Calculated properties

DFT (r2SCAN) predicts that MnB3 (C2/m) has a density of 4.879 g/cm³, a mean distance to the nearest neighbour of 1.798 Å, a lattice constant a of 7.305 Å, a lattice constant b of 2.940 Å, a lattice constant c of 5.926 Å and a β of the conventional cell of 110.8 °.

DFT (r2SCAN) gives Nb4NiPt (P2/m) a density of 10.70 g/cm³, a mean distance to the nearest neighbour of 2.716 Å, a mean distance from Pt to its 12 nearest neighbours of 2.804 Å and a mean distance from Ni to its 12 nearest neighbours of 2.803 Å.

DFT (PBEsol) predicts that HfTi3Mn3Ir (Pmmm) has a density of 10.22 g/cm³, a mean distance to the nearest neighbour of 2.573 Å, a lattice constant a of 3.013 Å, a lattice constant b of 4.309 Å, a lattice constant c of 8.500 Å and a mean distance from Hf to its 8 nearest neighbours of 2.649 Å.

DFT (PBEsol) gives ZrCoHg (P6̄2m) a density of 11.55 g/cm³, a mean distance to the nearest neighbour of 2.662 Å, a lattice constant a of 7.220 Å, a lattice constant c of 3.350 Å and a mean distance from Hg to its 12 nearest neighbours of 2.932 Å.

DFT (r2SCAN) predicts that ordered In₀.₅Al₀.₅P₀.₇₅Sb₀.₁₂₅As₀.₁₂₅ (Cm) has a density of 4.056 g/cm³, a mean distance to the nearest neighbour of 2.461 Å, a lattice constant a of 27.02 Å, a lattice constant b of 4.084 Å, a lattice constant c of 7.073 Å and a β of the conventional cell of 94.98 °.

DFT (r2SCAN) predicts that TiNb3MoNi (I4/mmm) has a density of 8.265 g/cm³, a mean distance to the nearest neighbour of 2.727 Å, a lattice constant a of 4.522 Å, a lattice constant c of 18.91 Å, a mean distance from Ti to its 14 nearest neighbours of 2.928 Å and a mean distance from Nb to its 14 nearest neighbours of 2.950 Å.

DFT (r2SCAN) predicts that BaSr3Au6 (Amm2) has a density of 9.281 g/cm³, a mean distance to the nearest neighbour of 2.988 Å, a lattice constant a of 4.662 Å, a lattice constant b of 4.138 Å, a lattice constant c of 29.35 Å and a mean distance from Ba to its 7 nearest neighbours of 3.288 Å.

hybrid DFT (HSE06) gives Zn₈N₄H₃F (C222) a density of 5.875 g/cm³, a mean distance to the nearest neighbour of 2.011 Å, a lattice constant a of 5.726 Å, a lattice constant b of 10.33 Å, a lattice constant c of 5.743 Å and a mean distance from F to its 4 nearest neighbours of 2.160 Å.

DFT (r2SCAN) gives Ni₂AsPO₈ (Imm2) a density of 5.495 g/cm³, a mean distance to the nearest neighbour of 1.749 Å, a lattice constant a of 6.171 Å, a lattice constant b of 6.177 Å, a lattice constant c of 5.569 Å and a mean distance from As to its 6 nearest neighbours of 1.856 Å.

hybrid DFT (HSE06) predicts that ordered CdS₀.₅Te₀.₅ (I4̄2d) has a density of 5.314 g/cm³, a mean distance to the nearest neighbour of 2.634 Å, a lattice constant a of 6.227 Å, a lattice constant c of 12.40 Å and a mean distance from S to its 4 nearest neighbours of 2.571 Å.

DFT (r2SCAN) gives Ca9TeSe2C9 (P-62m) a density of 3.041 g/cm³, a mean distance to the nearest neighbour of 2.116 Å, a lattice constant a of 7.131 Å, a lattice constant c of 9.353 Å, a mean distance from Se to its 6 nearest neighbours of 2.979 Å and a mean distance from Te to its 6 nearest neighbours of 3.090 Å.

DFT (PBEsol) predicts that Ag₃AuAl₄S₂Te₆ (P1) has a density of 5.566 g/cm³, a mean distance to the nearest neighbour of 2.470 Å, a lattice constant a of 7.202 Å, a lattice constant b of 7.338 Å, a lattice constant c of 8.614 Å and a mean distance from Ag to its 4 nearest neighbours of 2.690 Å.

DFT (r2SCAN) gives Ti₆N (P3̄1m) a density of 4.630 g/cm³, a mean distance to the nearest neighbour of 2.079 Å, a lattice constant a of 5.120 Å, a lattice constant c of 4.757 Å and a mean distance from Ti to its nearest neighbour of 2.079 Å.

r2SCAN+D3(BJ) predicts that ordered ZrIBr₀.₅Cl₀.₅ (P1) has a density of 5.222 g/cm³, a mean distance to the nearest neighbour of 2.762 Å, a lattice constant a of 7.189 Å, a lattice constant b of 7.473 Å, a lattice constant c of 7.716 Å and a mean distance from Cl to its 3 nearest neighbours of 2.671 Å.

hybrid DFT (HSE06) gives Nb₄Co₃IrPb₄ (P4̄3m) a density of 11.72 g/cm³, a mean distance to the nearest neighbour of 2.605 Å, a lattice constant a of 6.058 Å, a mean distance from Ir to its 8 nearest neighbours of 2.675 Å and a mean distance from Co to its 8 nearest neighbours of 2.606 Å.

hybrid DFT (HSE06) gives BaMg₂N₂O₈ (P3̄) a density of 3.252 g/cm³, a mean distance to the nearest neighbour of 1.545 Å, a lattice constant a of 4.971 Å, a lattice constant c of 8.157 Å and a mean distance from N to its 4 nearest neighbours of 1.359 Å.

DFT (r2SCAN) gives ordered Bi₂Mo₀.₅W₀.₅O₆ (C2) a density of 8.612 g/cm³, a mean distance to the nearest neighbour of 1.982 Å, a lattice constant a of 16.46 Å, a lattice constant b of 5.542 Å, a lattice constant c of 5.528 Å and a β of the conventional cell of 90.11 °.

hybrid DFT (HSE06) gives Y2BiCu3O6 (C2/m) a density of 5.871 g/cm³, a mean distance to the nearest neighbour of 1.948 Å, a lattice constant a of 6.182 Å, a lattice constant b of 10.71 Å, a lattice constant c of 6.114 Å and a β of the conventional cell of 109.7 °.

DFT (PBEsol) gives Ir₄Pt₂AlCo₅ (I4/mmm) (remark: doubtful) a density of 16.14 g/cm³, a mean distance to the nearest neighbour of 2.573 Å, a lattice constant a of 3.756 Å, a lattice constant c of 21.59 Å, a mean distance from Al to its 12 nearest neighbours of 2.634 Å and a mean distance from Co to its 12 nearest neighbours of 2.616 Å.

DFT (r2SCAN) gives Zn₄CuAg₃ (R3̄m) a density of 9.002 g/cm³, a mean distance to the nearest neighbour of 2.746 Å, a lattice constant a of 5.572 Å, a lattice constant c of 13.35 Å, a mean distance from Ag to its 12 nearest neighbours of 2.766 Å and a mean distance from Cu to its 12 nearest neighbours of 2.766 Å.

DFT (r2SCAN) gives Be3Zn3SiGe5As12 (C2) a density of 4.983 g/cm³, a mean distance to the nearest neighbour of 2.348 Å, a lattice constant a of 7.816 Å, a lattice constant b of 11.00 Å, a lattice constant c of 12.37 Å and a β of the conventional cell of 108.4 °.

DFT (r2SCAN) predicts that Ca₄La₃YIr₄Zn₄ (C2) has a density of 7.291 g/cm³, a mean distance to the nearest neighbour of 2.790 Å, a lattice constant a of 9.224 Å, a lattice constant b of 11.31 Å, a lattice constant c of 8.286 Å and a β of the conventional cell of 116.7 °.

hybrid DFT (HSE06) gives RbAlSe₂ (C2/c) a density of 3.423 g/cm³, a mean distance to the nearest neighbour of 2.701 Å, a lattice constant a of 7.914 Å, a lattice constant b of 12.11 Å, a lattice constant c of 6.029 Å and a β of the conventional cell of 114.8 °.

DFT (r2SCAN) predicts that PdCoNiRhO₆ (R3) has a density of 7.107 g/cm³, a mean distance to the nearest neighbour of 1.944 Å, a lattice constant a of 5.007 Å, a lattice constant c of 13.65 Å, a mean distance from Co to its 6 nearest neighbours of 1.923 Å and a mean distance from Ni to its 6 nearest neighbours of 2.031 Å.

DFT (r2SCAN) gives arsenopyrite-type FeAsSe a density of 7.348 g/cm³, a mean distance to the nearest neighbour of 2.328 Å, a lattice constant a of 5.920 Å, a lattice constant b of 5.854 Å, a lattice constant c of 5.968 Å and a β of the conventional cell of 113.6 °. Experiment gives FeAsSe (P21/c) a density of 7.24 g/cm³ (arsenopyrite type, 298 K, X-ray density) and a = 5.959, b = 5.875, c = 5.998 Å (synchrotron powder X-ray diffraction, on the paper's own axes).

hybrid DFT (HSE06) gives Zn4Si3GeO12 (R3) a density of 5.871 g/cm³, a mean distance to the nearest neighbour of 1.826 Å, a lattice constant a of 4.882 Å, a lattice constant c of 25.09 Å, a mean distance from Ge to its 6 nearest neighbours of 1.890 Å and a mean distance from Si to its 6 nearest neighbours of 1.807 Å.

DFT (r2SCAN) gives ordered SrCuSb₀.₂₅As₀.₇₅ (I4mm) a density of 5.737 g/cm³, a mean distance to the nearest neighbour of 2.776 Å, a lattice constant a of 6.245 Å, a lattice constant c of 14.12 Å, a mean distance from As to its 4 nearest neighbours of 2.607 Å and a mean distance from Sb to its 4 nearest neighbours of 2.807 Å.

DFT (r2SCAN) gives MgYCo₃Cu (R3m) a density of 6.683 g/cm³, a mean distance to the nearest neighbour of 2.595 Å, a lattice constant a of 4.886 Å, a lattice constant c of 12.75 Å, a mean distance from Cu to its 6 nearest neighbours of 2.550 Å and a mean distance from Co to its 6 nearest neighbours of 2.479 Å.

hybrid DFT (HSE06) gives ordered Sr₀.₅Ca₀.₅B₂C₂ (I422) a density of 3.227 g/cm³, a mean distance to the nearest neighbour of 1.788 Å, a lattice constant a of 5.364 Å, a lattice constant c of 7.833 Å, a mean distance from Sr to its 16 nearest neighbours of 2.833 Å and a mean distance from Ca to its 16 nearest neighbours of 2.833 Å.

rev-vdW-DF2 predicts that Sb₂STe₂ (P2/m) has a density of 5.826 g/cm³, a mean distance to the nearest neighbour of 2.843 Å, a lattice constant a of 7.182 Å, a lattice constant b of 4.179 Å, a lattice constant c of 10.26 Å and a β of the conventional cell of 100.8 °.

DFT (PBEsol) gives Pd6NiAg2Sn3 (C2/m) a density of 11.12 g/cm³, a mean distance to the nearest neighbour of 2.747 Å, a lattice constant a of 9.624 Å, a lattice constant b of 5.721 Å, a lattice constant c of 6.888 Å and a β of the conventional cell of 92.36 °.

DFT (r2SCAN) gives Pd3Pt3NiSn (Amm2) a density of 14.83 g/cm³, a mean distance to the nearest neighbour of 2.733 Å, a lattice constant a of 3.910 Å, a lattice constant b of 7.866 Å, a lattice constant c of 7.879 Å and a mean distance from Pd to its 12 nearest neighbours of 2.778 Å.